Simulation summary

Calculations on trigonal LiNi16Si24Te8 (P-3m1, no. 164) with r2SCAN yield a mass density of 5.59 g/cc, an energy relative to competing phases of 70 meV atom⁻¹, a crystal binding energy relative to isolated atoms of 4.52 eV per atom and a density of states at the Fermi energy of 0.45 per eV per atom.

With r2SCAN, we obtain for orthorhombic As2FeMo (Pnma, no. 62) a calculated bandgap of 0.00 eV.

With r2SCAN, we obtain for Cd7Te6S (R3m) a bulk elastic modulus of 42 GPa.

Calculations on rhombohedral AlBiO3 (R-3, no. 148) with r2SCAN yield a calculated smallest direct gap of 3.87 eV.

With derived from HSE06, and from the study of doping limits (r2SCAN+rVV10, against HSE06's band edges), we obtain for triclinic Al5CsTe12Zn4 (P1, no. 1) a width of the Fermi-level window between the doping limits of 1.14 eV.

Calculations on an isolated O solute atom in hexagonal GaHf2N (P63/mmc, no. 194) with r2SCAN yield a solution energy of O on the N site of -3.87 eV, an enthalpy of solution of O substituting for N at the solubility limit of 1.52 eV and a relaxation volume of O on the N site of -0.6 Å3.

Calculations on monoclinic BiNb2O8Sb (P21, no. 4) with r2SCAN yield a volume per atom of 13.8 Å³/atom.

Calculations on monoclinic IrSeSi (P21/c, no. 14) with r2SCAN yield a volume per atom of 17.4 Å³/atom.

With r2SCAN, we obtain for the (110) surface plane of cubic AlFeRuTa (F-43m, no. 216) (treated as non-magnetic) an E_vac − E_F of 4.61 eV.

Calculations on the (110) surface plane of tetragonal B2Ru5Ti2W (P4/mbm, no. 127) with r2SCAN yield a γ_surf of 2.88 J/m^2.

With HSE06, we obtain for Ga5As3S3 (Pna21) a calculated smallest direct gap of 2.34 eV and a calculated band gap with SOC of 2.29 eV.

With r2SCAN, we obtain for N-Nb2O5 a mass density of 4.46 g/cc, an energy relative to competing phases of -71 meV atom⁻¹ and a crystal binding energy relative to isolated atoms of 6.73 eV per atom. Measurements on Nb2O5 (phase not stated) find a density of 4.47 g/cm³ (theoretical (fully dense)) and a cohesive energy of 6.79 eV per atom.

With r2SCAN, we obtain for the (001) surface plane of monoclinic BeNa2Se4Si (C2, no. 5) a γ_surf of 0.34 J/m^2.

With the study of doping limits (r2SCAN, against HSE06's band edges), we obtain for orthorhombic Cd2O4Si (Pnma, no. 62) a p-type Fermi-level pinning energy above the valence-band maximum of 0.84 eV and an n-type dopability limit below the conduction-band minimum (CBM) of -0.59 eV.

With r2SCAN, we obtain for monoclinic BeIn2O6Si (C2, no. 5) a G-modulus of 79 GPa and a Young's modulus of elasticity of 205 GPa.

Calculations on tetragonal AlCuLu2 (P4/mmm, no. 123) with r2SCAN yield a volume per atom of 20.5 Å³/atom.

Calculations on the (101) surface plane of orthorhombic As4Ge2Hf3 (Pnma, no. 62) with r2SCAN yield a H adsorption energy (r2SCAN) of -0.78 eV.

Calculations on PtAlF7 (P21/c) with r2SCAN+rVV10 yield a mass density of 5.75 g/cc, an energy relative to competing phases of 45 meV atom⁻¹ and a crystal binding energy relative to isolated atoms of 4.29 eV per atom.

With r2SCAN+rVV10, we obtain for In2W2N3 (P-6m2) a magnetization M of 0.00 μB/atom.

With r2SCAN+U+rVV10, we obtain for monoclinic Cu3O4Ti (P2/m, no. 10) a maximum local moment m_max of 0.63 Bohr magnetons, a net magnetization of 0.00 T and a min(E_non-FM) − E_FM of -3 meV per magnetic atom.

Calculations on interstitial H in monoclinic BiCs3O (Cm, no. 8) with the study of a defect (r2SCAN+rVV10, against HSE06's band edges) yield a ΔE_f of the defect at midgap under optimal growth conditions for its formation of 0.87 eV.

Calculations on SiO2 (Ia-3d) with HSE06 yield a calculated smallest direct gap of 7.61 eV. Experimentally, SiO2 (P42/mnm) has an optical gap of 8.75 eV (single crystal, 290 K, optical absorption threshold).

Calculations on tetragonal CsNb4S4Ta18 (P4/mmm, no. 123) with r2SCAN yield a formation energy per atom of -0.39 eV per atom.

Calculations on orthorhombic Ir3La6O (Cmc21, no. 36) with r2SCAN yield a G-modulus of 14 GPa and a Young's modulus of elasticity of 38 GPa.

Calculations on rhombohedral B2KLaNa2Pd6 (R-3m, no. 166) with r2SCAN yield a mass density of 5.43 g/cc, an energy relative to competing phases of 103 meV atom⁻¹, a crystal binding energy relative to isolated atoms of 4.01 eV per atom and a density of states at the Fermi energy of 0.28 per eV per atom.

Calculations on tetragonal Al3Co4Ta (I4/mmm, no. 139) with r2SCAN yield a bulk elastic modulus of 197 GPa.

With r2SCAN, we obtain for Ni6Hg2Cd2Zn3Al2 (I4/mmm) a volume per atom of 14.3 Å³/atom.

Calculations on tetragonal AlCuMgS4Zn (I-4, no. 82) with HSE06 yield a calculated bandgap of 3.33 eV.

Calculations on the (11-22) surface plane of hexagonal AcSi2 (P6/mmm, no. 191) with r2SCAN+rVV10 yield an E_vac − E_F of 3.37 eV.

With r2SCAN+rVV10, we obtain for monoclinic CsHf5S16Sc25Se32 (P2/m, no. 10) a G-modulus of 16 GPa and a Young's modulus of elasticity of 39 GPa.

Calculations on the (13-41) surface of La3AsSe3 (R3c) with r2SCAN+rVV10 (remark: may be polar) yield a γ_surf of 1.02 J/m^2.

With r2SCAN+rVV10, we obtain for tetragonal Ag2GeHgTe4 (I-4, no. 82) a magnetization M of 0.00 μB/atom.